Simulation summary

Q: What does r2SCAN meta-GGA give for MnCs2GeCl6 [Fm-3m, cubic]?
A: The average volume per atom is 28.1 A^3/atom.

Measurements on Cu2GeS3 (Cc) find a band gap of 1.65 eV (powder, 295 K, quantum-efficiency edge).
Task: estimate the HSE06 hybrid DFT result for copper germanium sulphide [P3_1, trigonal].
Answer: theoretical min. direct gap 1.06 eV

Q: What does r2SCAN+rVV10 give for VCrLiTe3 [R-3, rhombohedral]?
A: The density ρ is 5.98 g cm⁻³, the E_compound − E_competing phases is 29 meV atom⁻¹, the cohesion energy is 3.65 eV atom⁻¹ and the N(E_F) is 0.31 per eV per atom.

Q: What does r2SCAN meta-GGA give for the (103) surface of YRh2Ge2 [I4/mmm]?
A: The electron work function is 4.33 eV.

Q: What does r2SCAN meta-GGA give for UIrSn [P-62m]?
A: The net magnetic moment μ is 0.00 Bohr magnetons per atom.

Experimentally, BaWO4 (I41/a) has a density of 6.35 g/cm³ (tetragonal).
Task: estimate the r2SCAN+rVV10 result for scheelite-type barium tungsten oxide.
Answer: density ρ 6.45 g cm⁻³, E_compound − E_competing phases -67 meV atom⁻¹ and cohesion energy 6.57 eV atom⁻¹

When Li2GeO3 (Cmc21) is measured, the density is 3.5 g/cm³ (single crystal, 293 K, ultrasonic velocity).
Task: estimate the DFT (PBEsol) result for Li2GeO3 [Cmc21].
Answer: density ρ 3.51 g cm⁻³

Q: What does DFT (PBE) give for Ni4Mo5As4 [I4/m, tetragonal] (NM calculation)?
A: The formation enthalpy is -0.15 eV atom⁻¹.

Q: What does r2SCAN+U give for AgVF6 [P312] (element: Li)?
A: The mean binding energy of lithium in the interstices is 4.56 eV atom⁻¹, the V_avg for Li intercalation is 4.56 V, the relative volume change on filling with lithium is 1.8 %, the energy of the Li-filled structure relative to competing phases is 6 meV atom⁻¹ and the average voltage V_ave on Li uptake is 4.56 V.

When SrH2 (distorted PbCl2 type, Pnma) is measured, the density is 3.27 g/cm³.
Q: What does r2SCANh give for Ni2In-type strontium dihydride?
A: The theoretical min. direct gap is 4.10 eV, the density ρ is 3.58 g cm⁻³ and the E_compound − E_competing phases is 46 meV atom⁻¹.

Experimentally, KAlO2 (Pbca) has a volume of 14.35 Å³/atom (300 K, diffraction).
Q: What does r2SCAN meta-GGA give for KAlO2 [Fd-3m]?
A: The average volume per atom is 15.9 A^3/atom.

Q: What does DFT (PBE) give for CrAgTl2F6 [Fm-3m, cubic]?
A: The density ρ is 6.71 g cm⁻³, the E_compound − E_competing phases is 16 meV atom⁻¹ and the cohesion energy is 3.78 eV atom⁻¹.

Q: What does optB86b-vdW give for GeAs4Te7 [P3m1, trigonal]?
A: The average volume per atom is 27.8 A^3/atom.

In the lab, In2Co (Fddd) shows a density of 8.68 g/cm³ (CuMg2 type).
Q: What does DFT (PBE) give for In2Co [Fddd, orthorhombic]?
A: The density ρ is 8.55 g cm⁻³, the E_compound − E_competing phases is 51 meV atom⁻¹, the cohesion energy is 3.18 eV atom⁻¹ and the N(E_F) is 0.88 per eV per atom.

When Li3NbS4 (rock salt) is measured, the density is 2.92 g/cm³ (powder, mechanochemically prepared, may contain amorphous phase, gas pycnometry).
Q: What does r2SCANh give for Li3NbS4 [I-42m]?
A: The theoretical min. direct gap is 3.59 eV, the density ρ is 2.32 g cm⁻³ and the E_compound − E_competing phases is 18 meV atom⁻¹.

In the lab, Fe2VO4 (spinel, Fd-3m) shows a Curie temperature of 440 K.
Q: What does r2SCAN+U fit to orders, Monte Carlo give for vanadium ferrite [Imma, orthorhombic] (transition: Curie)?
A: The Curie temperature from energy mapping is 378 K.

Experiment gives Hf (P63/mmc) a density of 13.3 g/cm³ (hcp (A3 type), 293 K, X-ray density) and a cohesive energy of 6.44 eV per atom (hexagonal).
Task: estimate the DFT (PBE) result for hcp hafnium metal [P6_3/mmc, hexagonal].
Answer: density ρ 13.15 g cm⁻³, E_compound − E_competing phases 0 meV atom⁻¹, cohesion energy 6.41 eV atom⁻¹ and N(E_F) 0.72 per eV per atom

Task: estimate the HSE06 hybrid DFT result for CsPb2BrF4 [P4/mmm].
Answer: theoretical VBM–CBM gap 3.59 eV

In the lab, CrFeRhGe (alloy, Fm-3m) shows a saturation moment per atom of 0.725 μB (3 K, saturation magnetisation from M-H curve).
Q: What does r2SCAN meta-GGA give for CrFeRhGe [F-43m]?
A: The largest atom-resolved magnetic moment is 2.72 μ_B, the magnetisation μ_0M is 0.00 T, the abs(P(E_F)) is 0.0 % and the ferromagnetic stabilization energy relative to the lowest competing magnetic order is -158 meV per magnetic atom.

Q: What does r2SCAN with spin-orbit coupling in second variation give for FeTlF4 [P4/mbm, tetragonal]?
A: The orbital contribution μ_L to the moment of the most magnetic atom in r²SCAN is 0.009 μ_B.

Q: What does DFT (PBE) give for L21 SnNbRu2?
A: The density ρ is 10.52 g cm⁻³, the E_compound − E_competing phases is -38 meV atom⁻¹, the cohesion energy is 6.13 eV atom⁻¹ and the N(E_F) is 1.27 per eV per atom.

Task: estimate the r2SCAN+U+rVV10 result for tetragonal CrRbF3 perovskite [I4/mcm, tetragonal].
Answer: average volume per atom 15.0 A^3/atom

Q: What does DD-r2SCANH with spin-orbit coupling give for caesium hexafluoroarsenate [R-3, rhombohedral]?
A: The offset of the lowest direct gap above the band gap computed with DD-r²SCANH is 0.15 eV.

Q: What does r2SCAN meta-GGA give for Sr2RuH6 [Fm-3m]?
A: The net magnetic moment μ is 0.00 Bohr magnetons per atom.

Q: What does HSE06 hybrid DFT give for ordered Zr0.5Ti0.5O2 [I4_1/amd, tetragonal]?
A: The net magnetic moment μ is 0.00 Bohr magnetons per atom.

Q: What does r2SCAN meta-GGA give for La(CN2)Cl [P21/m]?
A: The formation enthalpy is -1.47 eV atom⁻¹.

Task: estimate the r2SCAN+rVV10 result for Ag3SbTe3 [Cc, monoclinic].
Answer: shear modulus G 12.1 GPa and modulus of elasticity in tension 32.4 GPa

Task: estimate the r2SCAN meta-GGA result for Zr2AgIn [I4/mmm] (remark: the magnetic order is undecided).
Answer: net magnetic moment μ 0.00 Bohr magnetons per atom

Q: What does optB86b-vdW give for TmHCl2 [P63/mmc]?
A: The density ρ is 5.35 g cm⁻³ and the E_compound − E_competing phases is -44 meV atom⁻¹.

Q: What does DFT (PBE) give for Sr3Bi2 [R-3c]?
A: The theoretical min. direct gap is 0.52 eV.

Task: estimate the r2SCAN meta-GGA result for Ni2YbH7 [P6/mmm, hexagonal].
Answer: largest atom-resolved magnetic moment 0.32 μ_B, magnetisation μ_0M 0.00 T, abs(P(E_F)) 0.0 % and ferromagnetic stabilization energy relative to the lowest competing magnetic order -11 meV per magnetic atom

Task: estimate the r2SCAN meta-GGA result for Al2Si4O11 [P1, triclinic].
Answer: density ρ 2.78 g cm⁻³ and cohesion energy 6.44 eV atom⁻¹